Calculated properties

According to HSE06@PBE, NaH2P3O9 [P-1] has a calculated band gap of 7.79 eV. Measurements on unstrained Si (4-layer polytype, P63/mmc) find a band gap of 1.2 eV (optical transmission). According to PBE, hexagonal diamond elemental silicon [P6$_3$/mmc] (biaxially strained by -2.25% in the (0001) plane, cell otherwise fixed) has a calculated band gap of 0.36 eV. According to LDA, Co3SSe2 [P4/nmm] has a calculated band gap of 0.00 eV. At the HSE06@PBE level, InOF [Fddd] (+2.25% shear strain between [100] and [010]) shows a calculated band gap of 3.04 eV. In experiments on CuTaO3 (R-3c), the band gap is 2.23 eV (powder, diffuse reflectance). According to HSE06, CuTaO3 [R-3c] has a calculated band gap of 1.97 eV. At the LDA level, InAlO3 [R3m] shows a calculated band gap of 1.92 eV. At the optB88-vdW level, HfZrTiGeO$_8$ [I-4] (uniaxially strained by +0.75% along [001]) shows a calculated band gap of 3.16 eV. At the LAK level, TiSn$_3$O$_8$ [I-42m] shows a calculated band gap of 2.84 eV.